r2SCAN predicts that Bi3RhZrIr3O14 (space group C2/m) has a shear modulus μ of 96 GPa and a Young's modulus E of 250 GPa.

r2SCAN predicts that Ti2CN (space group R-3m) has a shear modulus μ of 208 GPa and a Young's modulus E of 501 GPa. As measured, Ti2CN (alloy, Fm-3m) has a Young's modulus of 430 GPa (sound velocity).

r2SCAN gives CoIr2 (space group P6_3mc) a shear modulus μ of 157 GPa and a Young's modulus E of 403 GPa.

r2SCAN+U gives bixbyite-type Ni2O3 a shear modulus μ of 86 GPa and a Young's modulus E of 224 GPa.

r2SCAN+rVV10 predicts that Fe2S3 (space group Cmc2_1) has a shear modulus μ of 19 GPa and a Young's modulus E of 46 GPa.

r2SCAN predicts that CdCr2SeS3 (space group Imm2) has a shear modulus μ of 33 GPa and a Young's modulus E of 87 GPa.

r2SCAN+rVV10 predicts that Cu3Mn4VTe8 (space group P-42m) has a shear modulus μ of 15 GPa and a Young's modulus E of 37 GPa.

r2SCAN+rVV10 predicts that HgZn3Se4 (space group I-42m) has a shear modulus μ of 24 GPa and a Young's modulus E of 65 GPa.

r2SCAN+rVV10 gives ScHfMnCo3 (space group R3m) a shear modulus μ of 55 GPa and a Young's modulus E of 147 GPa.

PBEsol gives MnP-type PtGe (space group Pnma) a shear modulus μ of 62 GPa and a Young's modulus E of 166 GPa.

r2SCAN predicts that HfNbMoAu (space group P4/nmm) has a shear modulus μ of 49 GPa and a Young's modulus E of 136 GPa.

r2SCAN predicts that Cu15O12(AsO4)2 (space group P-1) has a shear modulus μ of 38 GPa and a Young's modulus E of 104 GPa.

r2SCAN+U gives Y5V2O12 (space group P-1) a shear modulus μ of 78 GPa and a Young's modulus E of 200 GPa.

r2SCAN+U gives NiAs2O4 (space group P4_2/mbc) a shear modulus μ of 30 GPa and a Young's modulus E of 80 GPa.

r2SCAN predicts that ScVN2 (space group I41/amd) has a shear modulus μ of 169 GPa and a Young's modulus E of 410 GPa.

r2SCAN gives Nb6Mn6Ge3SiBAs (space group P3) a shear modulus μ of 98 GPa and a Young's modulus E of 245 GPa.

r2SCAN gives NaRuO3 (space group R-3c) a shear modulus μ of 81 GPa and a Young's modulus E of 211 GPa.

r2SCAN predicts that GaAlO3 (space group R-3) has a shear modulus μ of 127 GPa and a Young's modulus E of 325 GPa.

r2SCAN+rVV10 gives MnFeXeF8 (space group P2/m) a shear modulus μ of 11 GPa and a Young's modulus E of 28 GPa.

r2SCAN gives Ru2O5 (space group Pnma) a shear modulus μ of 101 GPa and a Young's modulus E of 255 GPa.

r2SCAN predicts that RbSrI3 (space group Cmcm) has a shear modulus μ of 6 GPa and a Young's modulus E of 16 GPa.

r2SCAN predicts that NiWN2 (space group P6_3/mmc) has a shear modulus μ of 160.4 GPa and a Young's modulus E of 408 GPa.

r2SCAN gives YPt4In (space group C2/m) a shear modulus μ of 50.2 GPa and a Young's modulus E of 137 GPa.

r2SCAN+rVV10 predicts that CdAl2SnAs4 (space group I-42m) has a shear modulus μ of 34 GPa and a Young's modulus E of 87 GPa.